| compound | space group | system | functional | remark | result | experiment |
|---|---|---|---|---|---|---|
| orthorhombic InGaAlP3 | Imm2, no. 44 | - | GFN1-xTB (tight binding) | - | minimum optical phonon frequency ω_min at the Γ point (imaginary modes negative) 66.39 cm-1 | - |
| Sr3HfTi2O9 | P4/mmm | - | r²SCAN | - | calculated direct gap Eg,dir 2.465 eV | - |
| vacancy-ordered double perovskite Cs2PdI6 | - | +1% uniaxial strain along [110] | MACE-MPA-0 (machine-learned potential) | - | elastic strain energy 0.088 meV per atom; uniaxial normal stress (compression negative) 0.063 GPa | - |
| monoclinic Ga2AlBN4 | Pm, no. 6 | -3% biaxial strain in the (001) plane | rSCAN | - | CBM effective mass 0.36 m_0 | - |
| tetragonal Zr2CN | P4/mmm, no. 123 | +1.5% biaxial strain in the (100) plane | GGA-PBEsol | - | D(E) averaged from about 0.2 eV below to about 0.2 eV above EF 0.258 states/eV per atom; Fermi-surface average of vF 7.917 10⁵ m/s; elastic strain energy 9.107 meV per atom; half-trace of the in-plane stress tensor (compression negative) 7.808 GPa | - |
| monoclinic InGa3Al2N6 | Cm, no. 8 | -0.5% biaxial strain in the (001) plane | GGA-PBE | - | hole conductivity effective mass (directional harmonic mean) 0.597 m_0; elastic strain energy 0.639 meV per atom; half-trace of the in-plane stress tensor (compression negative) -1.594 GPa | - |
| SnCl4 | C2/c | - | PBE+D3(BJ) | - | calculated band-gap energy 2.20 eV | - |
| orthorhombic GeSn4C | Imm2, no. 44 | - | PET-MAD-S 1.6 (machine-learned potential) | - | minimum optical phonon frequency ω_min at the Γ point (imaginary modes negative) 39.69 cm-1 | - |
| Nb4VN5 | P-6m2 | +2% biaxial strain in the (0001) plane | DFT-LDA | - | D(E) averaged from about 0.2 eV below to about 0.2 eV above EF 0.166 states/eV per atom; elastic strain energy 18.86 meV per atom; half-trace of the in-plane stress tensor (compression negative) 14.61 GPa | - |
| rhombohedral ZrTa3AlC5 | R3m, no. 160 | -2.25% uniaxial strain along [0001], other dimensions held | DFT-LDA | doubtful | elastic strain energy 9.528 meV per atom | - |
| monoclinic SrEuMg4Sb4 | P2/m, no. 10 | - | PBEsol+U | - | average volume per atom 29.4 A^3/atom | - |
| orthorhombic PtNi5 | Cmmm, no. 65 | no spin | TPSS | doubtful: it includes the strain energy of another functional's geometry | relative energy E_rel (FM-initialized state taken as zero) 54.89 meV per Ni atom | - |
| Mg2ZnO3 | Immm | +2% biaxial strain in the (010) plane, other dimensions held | revPBE | - | elastic strain energy 8.026 meV per atom; half-trace of the in-plane stress tensor (compression negative) 6.062 GPa | - |
| trigonal HfTa4NbC6 | P3m1, no. 156 | +2.4% uniaxial strain along [11-20] | GGA-PBEsol | - | lattice constant a 3.166 Å; unit cell dimension c 15.39 Å; D_calc 13.08 g/cm³; mean distance to the closest neighbouring atom 2.220 Å; distance from hafnium to the closest atom in its first coordination shell 2.263 Å; largest Hf–ligand distance in the first coordination shell 2.298 Å | - |
| tetragonal NbAs | I41md, no. 109 | on the lattice of NbP | HSE | - | calculated band-gap energy 0.00 eV | unstrained NbAs (I41md): band gap = 0 eV (a metal, no gap) |
| In3GaN4 | Pm | - | GGA-PBE | - | average distance from the N site to its 4 nearest neighbors 2.136 Å | - |
| ThCr2Si2-type SrPd2Sb2 | I4/mmm, no. 139 | - | rev-vdW-DF2 | - | average volume per atom 24.7 A^3/atom | - |
| trigonal Al2AsBi | P3m1, no. 156 | - | GGA-PBEsol | - | D_calc 5.164 g/cm³; mean distance to the closest neighbouring atom 2.543 Å; lattice constant a 4.234 Å; unit cell dimension c 6.998 Å; average distance from the Bi site to its 4 nearest neighbors 2.686 Å | - |
| zincblende SnGe | - | - | GFN1-xTB (tight binding) | without LO-TO splitting | highest optical phonon frequency at Γ 228 cm-1 | - |
| NiAs-type AlP | - | +1% biaxial strain in the (0001) plane | DFT-LDA | - | Fermi-surface average of vF 6.522 10⁵ m/s; half-trace of the in-plane stress tensor (compression negative) 2.057 GPa | - |
| cubic double perovskite Ba2FeMoO6 | - | - | GGA-PBEsol | - | net magnetic moment μ 0.40 μB per atom | saturation moment per atom = 0.36 μB (powder, SQUID magnetometry) |
| Ruddlesden-Popper Sr2SnO4 | I4/mmm, no. 139 | at 4 GPa | GGA-PBE | - | average volume per atom 14.9 A^3/atom | - |
| tetragonal Fe4CoPt3 | I4/mmm, no. 139 | -1.2% biaxial strain in the (001) plane | GGA-PBE | - | average volume per atom 13.2 A^3/atom | - |
| orthorhombic MgF2 | Pnma, no. 62 | - | GGA-PBE | - | average volume per atom 10.9 A^3/atom | MgF2 (P42/mnm): volume = 10.87 Å³/atom (diffraction) |
| orthorhombic TiBrCl | Fddd, no. 70 | - | DFT-LDA | doubtful | CBM effective mass 1.45 m_0 | - |
| orthorhombic FeSbI | Pmn21, no. 31 | - | HSE | - | calculated band-gap energy 0.98 eV | - |
| orthorhombic TiFePd | Imma, no. 74 | - | PET-OMat-S (machine-learned potential) | without LO-TO splitting | highest optical phonon frequency at Γ 358 cm-1 | - |
| rhombohedral Ga4P3Sb | R3m, no. 160 | - | GGA-PBEsol | without LO-TO splitting | highest optical phonon frequency at Γ 364 cm-1 | - |
| ZnGeN2 | R3m | - | PET-MAD-S 1.6 (machine-learned potential) | - | elastic tensor component C44 78.64 GPa | - |
| orthorhombic SrMgHfZrO6 | Pmm2, no. 25 | - | GGA-PBEsol | - | calculated band-gap energy 2.84 eV | - |
| TiWSi4 | F222 | -0.8% biaxial strain in the (001) plane | GGA-PBEsol | - | largest Ti–ligand distance in the first coordination shell 3.173 Å; out-of-plane strain ε⊥ for the (001) orientation 0.499 % | - |
| Ge4SSeTe2 | - | nanosheet, +3.2% biaxial strain in its plane | vdW-DF-cx | - | E_vac − E_CBM 3.89 eV | - |